compound & symmetry & system & experiment & functional & V/N [Å^3/atom] \\
\hline
C₁₂H₁₁Cl₃CoN₆ & P-1, #2 & external pressure of 2 GPa & C12H11Cl3CoN6 (P-1) at ambient pressure: volume = 11.87 Å³/atom (100 K, diffraction) & r2SCAN+rVV10 & 10.4 \\
ScGa₃C₃ & P6₃/mmc, #194 & - & - & HSE12s & 12.0 \\
Ta2TiSi2C5 & P3m1 & at 10 GPa & - & PBEsol & 11.7 \\
Ni5GaSe2 & I4/mmm & -2% biaxial strain in the (001) plane & - & rVV10 & 14.9 \\
PdNiCuSn & Pmmm & - & - & PBEsol & 14.0 \\
Co₇Sn & Fm-3m, #225 & uniaxial strain ε = +1.6% along [110] & - & MACE-MPA-0 (machine-learned potential) & 12.1 \\
ScAlSi₂ & P-3m1, #164 & - & - & PBEsol & 17.4 \\
Na2AgTl3S6 & C2/m & +2.25% biaxial strain in the (001) plane & - & r²SCAN & 22.3 \\